* Al5AsSb4 [R3m], +2.25% shear strain between [0001] and [11-20]: DFT-PBEsol (remark: without LO-TO splitting) maximum zone-center phonon frequency (no LO-TO splitting) 353 1/cm
* In7P2AsSb4 [R3m]: DFT-r2SCAN (remark: without LO-TO splitting) maximum zone-center phonon frequency (no LO-TO splitting) 303 1/cm
* In2Te5 [C2/m], +2.25% uniaxial strain along [010]: r2SCAN+D3(BJ) (remark: without LO-TO splitting) maximum zone-center phonon frequency (no LO-TO splitting) 201 1/cm
* In$_{2}$Al$_{3}$PAs$_{4}$ [I$\bar{4}$m2, No. 119]: r2SCAN+D3(BJ) (remark: without LO-TO splitting) maximum zone-center phonon frequency (no LO-TO splitting) 417 1/cm
* TiSSe [P6$_{3}$mc, No. 186], lattice parameters set to SnSSe values: HSE06+D3(BJ) (remark: without LO-TO splitting) maximum zone-center phonon frequency (no LO-TO splitting) 328 1/cm
* BS [P$\bar{3}$m1, No. 164]: r2SCAN+D3(BJ) (remark: without LO-TO splitting) maximum zone-center phonon frequency (no LO-TO splitting) 1049 1/cm [experiment: BS (rhombohedral, gamma-GaS type, R-3m): highest zone-centre phonon 1047 cm⁻¹ (powder, 300 K, Raman spectroscopy)]
* stannite-type Cu$_{2}$CdSnS$_{4}$, at a pressure of 1.5 GPa: DFT-r2SCAN (remark: without LO-TO splitting) maximum zone-center phonon frequency (no LO-TO splitting) 355 1/cm
* Cs$_{2}$KNa$_{3}$F$_{6}$ (cesium potassium sodium fluoride) [C2, No. 5]: DFT-r2SCAN (remark: without LO-TO splitting) maximum zone-center phonon frequency (no LO-TO splitting) 355 1/cm
* rock-salt MgSe, uniaxially strained by -2% along [111]: DFT-PBEsol (remark: without LO-TO splitting) maximum zone-center phonon frequency (no LO-TO splitting) 200 1/cm
* alpha′-Ag$_{3}$In, under +1.12% shear between [001] and [110]: DFT-HSE06 (remark: without LO-TO splitting) maximum zone-center phonon frequency (no LO-TO splitting) 145 1/cm
* Ir$_{4}$Ga$_{4}$AlB (iridium gallium aluminum boride) [C2/m, No. 12]: PET-OMAD-S (machine-learned potential) (remark: without LO-TO splitting) maximum zone-center phonon frequency (no LO-TO splitting) 718 1/cm
* V2S3 [R-3c], at 6 GPa: PET-MAD-S 1.6 (machine-learned potential) (remark: without LO-TO splitting) maximum zone-center phonon frequency (no LO-TO splitting) 462 1/cm
* AcSBr [P4/nmm], -1.2% uniaxial strain along [001]: DFT-r2SCAN (remark: without LO-TO splitting) maximum zone-center phonon frequency (no LO-TO splitting) 250 1/cm
* Te [P3$_{2}$21, No. 154]: DFT (LDA) (remark: without LO-TO splitting) maximum zone-center phonon frequency (no LO-TO splitting) 168 1/cm [experiment: Te (phase not stated): highest zone-centre phonon 142 cm⁻¹ (single crystal, 300 K, transverse mode, E perpendicular to c, infrared reflectivity oscillator fit)]
* intermetallic Nb$_{7}$Au [P4/mmm, No. 123], at a pressure of 4 GPa: GFN1-xTB (tight binding) (remark: without LO-TO splitting) maximum zone-center phonon frequency (no LO-TO splitting) 224 1/cm
* Ba$_{3}$SrZn$_{2}$As$_{2}$Sb$_{2}$ [Pm, No. 6]: DFT-r2SCAN (remark: without LO-TO splitting) maximum zone-center phonon frequency (no LO-TO splitting) 256 1/cm
* BaVN$_{2}$ (barium vanadium nitride) [P4/nmm, No. 129]: DFT-PBEsol (remark: without LO-TO splitting) maximum zone-center phonon frequency (no LO-TO splitting) 756 1/cm
* VAsO$_{5}$ [P4/nmm, No. 129], lattice parameters set to VPO$_{5}$ values: PET-OMat-S+D3(BJ) (machine-learned potential) (remark: without LO-TO splitting) maximum zone-center phonon frequency (no LO-TO splitting) 990 1/cm
* NaCdIrH$_{6}$ (sodium cadmium iridium hydride) [F$\bar{4}$3m, No. 216], at a pressure of 5 GPa: DFT (LDA) (remark: without LO-TO splitting) maximum zone-center phonon frequency (no LO-TO splitting) 2121 1/cm
* NaScGeBr$_{3}$Cl$_{3}$ [P1, No. 1]: DFT-PBEsol (remark: without LO-TO splitting) maximum zone-center phonon frequency (no LO-TO splitting) 287 1/cm
* cubic Cu$_{3}$N, biaxially strained by +2.25% in the (001) plane: PET-OMat-S (machine-learned potential) (remark: without LO-TO splitting) maximum zone-center phonon frequency (no LO-TO splitting) 678 1/cm [experiment: Cu3N (cubic anti-ReO3, Pm-3m): highest zone-centre phonon 629.1 cm⁻¹ (film, FTIR reflectivity and transmissivity)]
* Cu4AgAl5 [P4/mmm]: DFT-PBEsol (remark: without LO-TO splitting) maximum zone-center phonon frequency (no LO-TO splitting) 282 1/cm
* Mo$_{2}$B$_{3}$ (molybdenum boride) [Imm2, No. 44]: DFT-r2SCAN (remark: without LO-TO splitting) maximum zone-center phonon frequency (no LO-TO splitting) 811 1/cm
* CS$_{14}$ [R$\bar{3}$m, No. 166], at a pressure of 6 GPa: rVV10 (remark: without LO-TO splitting) maximum zone-center phonon frequency (no LO-TO splitting) 1489 1/cm
* ScPdSi (scandium palladium silicide) [P$\bar{6}$2m, No. 189]: DFT-PBEsol (remark: without LO-TO splitting) maximum zone-center phonon frequency (no LO-TO splitting) 357 1/cm
* ZrSi$_{2}$CGe$_{2}$ [Imm2, No. 44]: DFT-PBEsol (remark: without LO-TO splitting) maximum zone-center phonon frequency (no LO-TO splitting) 819 1/cm
* KCdP (potassium cadmium phosphide) [P6$_{3}$/mmc, No. 194]: GAM (remark: without LO-TO splitting) maximum zone-center phonon frequency (no LO-TO splitting) 241 1/cm
* intermetallic Cu$_{3}$Sn$_{4}$ [C2/m, No. 12]: SevenNet-l3i5 (machine-learned potential) (remark: without LO-TO splitting) maximum zone-center phonon frequency (no LO-TO splitting) 178 1/cm
* Sc2In2O [R-3m]: DFT-PBEsol (remark: without LO-TO splitting) maximum zone-center phonon frequency (no LO-TO splitting) 435 1/cm
* InSb-IV [Cmcm], -1.2% uniaxial strain along [001]: DFT-r2SCAN (remark: doubtful: it relaxed to a cell whose proportions differ from the given one's by over 8%; without LO-TO splitting) maximum zone-center phonon frequency (no LO-TO splitting) 161 1/cm [experiment: unstrained InSb (F-43m): highest zone-centre phonon 184.8 cm⁻¹]
* Sc6In2O [Fm-3m]: DFT-PBEsol (remark: without LO-TO splitting) maximum zone-center phonon frequency (no LO-TO splitting) 427 1/cm
* intermetallic VFePt$_{2}$ [P4/mmm, No. 123]: PET-OMat-S (machine-learned potential) (remark: without LO-TO splitting) maximum zone-center phonon frequency (no LO-TO splitting) 207 1/cm